Computed values

Calculations on TiSi3C4 (space group P3m1, No. 156) with DFT (PBEsol) yield a minimum optical phonon frequency ω_min at the Γ point (imaginary modes negative) of 119.8 1/cm.
Calculations on TiPbO3 (space group R3m, No. 160) with DFT (PBE) (remark: doubtful) yield a unit-cell edge length c of 7.041 angstrom.
With DFT (PBEsol), we obtain for the (0 0 1) surface plane of gamma-SnF2 (10.3 Å film) a VBM depth below vacuum of 5.48 eV.
With CHGNet 0.3.0 (machine-learned potential), we obtain for the (1 0 1) surface plane of tetragonal Fe2BaAs2 (3.8 Å film) a surface energy of 0.61 J m-2.
With PBE+D3(BJ), we obtain for a (11-20) film of Al4C2Si (about 7 Å thick (on the ordered crystal's own axes), with Sn for the outermost Si) a VBM depth below vacuum of 4.13 eV.
Calculations on a neutral Na-on-Li antisite in ordered Na0.5Li0.5NbO3 (space group R3, No. 146) (40-atom cell) with DFT (PBEsol) yield an average outward movement of the atoms coordinating the defect site of 0.076 angstrom and a maximum displacement of a host atom from its unrelaxed position of 0.133 angstrom.
Calculations on TaSnSe4 (space group P2/m) with PBE+D3(BJ) yield a V/N of 24.2 Å³ per atom.
With r2SCAN+D3(BJ), we obtain for Na (space group P6_3/mmc, No. 194) a V/N of 36.3 Å³ per atom. As measured, it has a volume of 37.81 Å³/atom (5 K, diffraction).
Calculations on CrF3 (space group R-3c, No. 167) with r2SCAN meta-GGA yield a calculated energy band gap of 2.26 eV.
With PBE+D3(BJ), we obtain for I substituting for S in In4Se3S (space group P3m1) (1 in 4) a lattice constant a of 4.033 angstrom, a unit-cell edge length c of 16.82 angstrom, an average distance from the dopant site to its 3 nearest neighbors of 2.978 angstrom and a relative variation of the volume per atom of 2.606 %.
Calculations on ordered InSe0.5S0.5 (space group P6_3mc, No. 186) with r2SCAN+D3(BJ) (remark: doubtful: it includes the strain energy of another functional's geometry) yield an E_f of -0.71 eV atom⁻¹.
With DFT-LDA, we obtain for VMo2WS8 (space group Pmm2, No. 25) an electronic DOS in a window of about ±0.4 eV centered on the Fermi energy of 0.237 states/eV per atom.
Calculations on a neutral interstitial H atom in rhombohedral Sb (32-atom cell, from the pure elements) with vdW-DF (remark: doubtful: it includes the strain energy of another functional's geometry) yield an E_form of 1.35 eV.
Calculations on the (1 1 0) surface plane of PtF4 (space group Fdd2, No. 43) (13.5 Å film) with AM05 (remark: doubtful: it includes the strain energy of another functional's geometry) yield a surface energy of 0.71 J m-2.
With PW91, we obtain for the (11-20) surface plane of AlBN2 (space group R3m, No. 160) (7.1 Å film) a VBM depth below vacuum of 4.82 eV.
Calculations on WTaS2Se2 (space group P3m1, No. 156) with r2SCAN meta-GGA yield an electronic DOS in a window of about ±0.4 eV centered on the Fermi energy of 0.351 states/eV per atom.